First-principles data

Calculations on Ba4HfO6 in R-3c, no. 167 with PBEsol ΔSCF, scaled to measurement yield an est. first 4f-to-5d transition energy of Ce(III) in absorption of 2.24 eV.
With r2SCAN+U ΔSCF, scaled to measurement, we obtain for Ca5(AsO4)3Cl in P63 an est. first 4f-to-5d transition energy of Ce(III) in absorption of 3.81 eV.
With PBEsol ΔSCF, scaled to measurement, we obtain for KYSiS4 in P2_1, no. 4 an est. first 4f-to-5d transition energy of Ce(III) in absorption of 2.90 eV.
With PBEsol ΔSCF, scaled to measurement, we obtain for Sr3Ga3TaSi2O14 in P321, no. 150 an est. first 4f-to-5d transition energy of Ce(III) in absorption of 3.71 eV.
With PBEsol ΔSCF, scaled to measurement, we obtain for Li4Sr3Si2N6 in C2/m an est. first 4f-to-5d transition energy of Ce(III) in absorption of 2.35 eV.
With r2SCAN+U ΔSCF, scaled to measurement, we obtain for BaGe4O9 in P321, no. 150 an est. first 4f-to-5d transition energy of Ce(III) in absorption of 3.99 eV.
With r2SCAN+U ΔSCF, scaled to measurement, we obtain for SrAl2Se4 in Cccm an est. first 4f-to-5d transition energy of Ce(III) in absorption of 3.06 eV.
With PBEsol ΔSCF, scaled to measurement, we obtain for melilite-type Sr2MgGe2O7 an est. first 4f-to-5d transition energy of Ce(III) in absorption of 3.57 eV.